According to HSE06+D3, BTe3O3F15 (P63/m) (+1.5% biaxial strain in the (0001) plane) has a calculated E_gap of 6.5 eV.
According to HSE06, wurtzite-derived Zn2PN3 has a calculated E_gap of 4.2 eV. Experiment gives Zn2PN3 (Cmc21) a band gap of 3.7 eV (powder, diffuse reflectance).
At the HSE06+D3 level, GeF4 (C2/c) (+3% biaxial strain in the (010) plane) shows a calculated E_gap of 8.3 eV.
According to DD-PBE0, As1 F5 N2 (Immm) has a calculated E_gap of 10.7 eV.
According to HSE06, C6 Nb3 Ti2 W1 (P-3m1) has a calculated E_gap of 0.0 eV.
According to r2SCAN, Ga2 O6 Sn1 Zn1 (R3) has a calculated E_gap of 2.5 eV.
According to HISS, Co2 W1 (C2/m) has a calculated E_gap of 0.0 eV.
According to r2SCAN, NiPdSi2O8 (Imm2) has a calculated E_gap of 0.0 eV.